First-principles data

| formula | symmetry | system | method | volume [Å³/atom] | measured |
|---|---|---|---|---|---|
| tetragonal La2ScAlO6 | P4/mmm | - | CHGNet 0.3.0 (machine-learned potential) | 12 | - |
| normal spinel Mg2SnO4 | Fd-3m | - | rigid-ion Morse (force field) | 12 | - |
| T-La2CuO4 | I4/mmm | under uniaxial strain of -1% in the [001] direction | PET-MAD-S 1.6 (machine-learned potential) | 13 | unstrained La2CuO4 (Cmce): volume = 13.58 Å³/atom (diffraction) |
| anti-Th3P4-type La4Sb3 | - | under uniaxial strain of -0.8% in the [111] direction | PBE | 33 | unstrained La4Sb3 (I-43d): volume = 31.89 Å³/atom (diffraction) |
| monoclinic YTaO4 | C2/m | under uniaxial strain of -2% in the [100] direction | PET-OMAD-S (machine-learned potential) | 15 | unstrained YTaO4 (P2/c): volume = 12.21 Å³/atom (diffraction) |
| monoclinic ordered W0.25Mo0.75Te2 | Pm | under uniaxial strain of -0.5% in the [010] direction | PBE+D3(BJ) | 24 | - |
| monoclinic ordered GeS0.5Se0.5 | Pm | - | LDA | 20 | - |
| hexagonal GdCo3B2 | P6/mmm | under uniaxial strain of -1.5% in the [0001] direction | SevenNet-l3i5 (machine-learned potential) | 11 | unstrained GdCo3B2 (P6/mmm): volume = 11.29 Å³/atom (diffraction) |
| monoclinic ordered Ge0.1875Si0.8125 | Cm | biaxial ε_∥ = -1.6%, (001) plane | PBE | 21 | - |
| rhombohedral YScIn2N4 | R-3m | under uniaxial strain of -3% in the [11-20] direction | MACE-MPA-0 (machine-learned potential) | 13 | - |
| SiSn | P-3m1 | - | PBE | 28 | - |
| tetragonal La2MnAlO6 | P4/mmm | - | SevenNet-0 (machine-learned potential) | 12 | - |
| hcp Lu | - | - | PBE | 29 | volume = 29.69 Å³/atom (diffraction) |
| orthorhombic GaB2As3 | Imm2 | - | PBE | 17 | - |
| monoclinic Ga2GeSiO7 | Cm | - | PBEsol | 11 | - |
| trigonal MnNi2 | P-3m1 | - | LDA | 10 | - |
| MoPt2Si3 | Pmc21 | +2% biaxial strain in the (001) plane | PET-OMAD-S (machine-learned potential) | 15 | unstrained MoPt2Si3 (Pmc21): volume = 14.57 Å³/atom (293 K, diffraction) |
| trigonal GaAl5P3As3 | P3m1 | biaxial ε_∥ = -1%, (0001) plane | LDA | 21 | - |
| Ga4AlAs4Sb | Imm2 | -3.6% uniaxial strain along [001] | PBEsol | 24 | - |
| zinc-blende TaN | F-43m | - | r²SCAN | 13 | TaN (P6/mmm): volume = 11.28 Å³/atom (diffraction) |
| hexagonal ordered W0.5Mo0.5S2 | P-6m2 | - | SevenNet-l3i5+D3(BJ) (machine-learned potential) | 17 | - |
| LuY2Ni3Sb3 | P3m1 | +1% uniaxial strain along [11-20] | PET-MAD-S 1.6+D3(BJ) (machine-learned potential) | 20 | - |
| hexagonal close-packed Pd | - | biaxial ε_∥ = +1%, (10-10) plane | r²SCAN | 15 | unstrained Pd (Fm-3m): volume = 14.71 Å³/atom (diffraction) |
| trigonal In3GaAl2N6 | P3m1 | under uniaxial strain of -0.75% in the [1-100] direction | PBEsol | 13 | - |